First-principles data

## O5TiW (I4mm)
DFT-LDA results
remark: doubtful
electron effective mass: 0.36 electron masses

## rock-salt YSb (Fm-3m), at 2 GPa
LAK results
density of states within about 0.2 eV of the Fermi level: 0.112 states/eV per atom

## Al2As2InSb (Imm2), uniaxial [001] strain of -3%, laterally clamped
HSE06 hybrid DFT results
calculated band gap: 1.24 eV

## Ge6Hf4Pt7 (Im-3m)
PET-OMat-S (machine-learned potential) results
volume: 17.0 Å³ per atom

## Ge2N2O (Cmc21)
DFT (PBEsol) results
volume: 14.0 Å³ per atom
experiment: volume 13.68 Å³/atom (diffraction)

## PtSSe, sheet
revTPSS results
remark: doubtful
electron affinity: 4.08 eV

## C40 Al2W
SevenNet-0 (machine-learned potential) results
volume: 15.5 Å³ per atom

## Ag5CoO8Si2 (C2)
PBE+U results
largest spin moment on one atom: 2.720 μB

## calcite-type BO3Sc (R-3c)
GW (G₀W₀@PBE) results
calculated smallest direct gap: 6.934 eV

## LaLuO3 (P3m1)
DFT (PBEsol) results
volume: 14.1 Å³ per atom

## SbScSe2Te, nanosheet
AM05 results
remark: doubtful
ionization energy: 4.71 eV

## Cu2Ge2Th (I4/mmm)
r²SCAN+SOC results
density of states within about 0.2 eV of the Fermi level: 0.314 states/eV per atom

## AgGeHf (I4/mmm)
PET-MAD-S 1.6 (machine-learned potential) results
elastic constant C44: 41.16 GPa
Poisson's ratio (Hill average): 0.310
longitudinal speed of sound in a polycrystal: 4.281 km/s
transverse speed of sound in a polycrystal: 2.246 km/s
elastic Debye temperature: 285.7 K

## HfZrC2 (P4/mmm), -4.5% uniaxial strain along [100]
rSCAN results
calculated band gap: 0.00 eV

## PdN6H12O4 (C2/m)
r²SCAN+rVV10 results
remark: doubtful: the cells may be in different spin or electronic states, so their differences needn't come from the stated change
formation energy: -0.38 eV per atom

## LuO8Si2Ta (I-4m2)
DFT-LDA results
volume: 10.6 Å³ per atom

## AgNbO3 (Pm-3m)
PET-OMat-S (machine-learned potential) results
volume: 13.0 Å³ per atom
experiment: AgNbO3 (Pbcm): volume 12.15 Å³/atom (292 K, diffraction)

## CaSeTeZn (R3m)
DFT (PBEsol) results
volume: 31.4 Å³ per atom

## CoNi2Pd3 (C2/m), -4.5% uniaxial deformation along [001]
SevenNet-l3i5 (machine-learned potential) results
energy relative to the unstrained cell: 12.45 meV/atom
uniaxial stress, positive in tension: -5.920 GPa

## CeO6Th2 (Immm), +0.8% uniaxial deformation along [001]
r²SCANh results
calculated smallest direct gap: 3.041 eV

## B2Mn (P6/mmm), lattice fixed to that of TiB2
DFT (PBEsol) results
mean distance to the nearest neighbour: 1.949 Å
mean distance from the Mn site to its 12 nearest neighbours: 2.361 Å

## HgSrTe2 (R-3m)
PET-MAD-S 1.6 (machine-learned potential) results
formation energy: -0.95 eV per atom

## Pt3Sn2Zn3 (Pmm2), biaxially strained by +2% in the (010) plane
DFT (PBEsol) results
longest distance from Sn to its first shell of neighbours: 3.327 Å
strain normal to the (010) plane: -2.272 %

## FeCoNi (Imm2), +2% uniaxial strain along [100], other dimensions held
MACE-MPA-0 (machine-learned potential) results
energy relative to the unstrained cell: 3.886 meV/atom
uniaxial stress, positive in tension: 5.370 GPa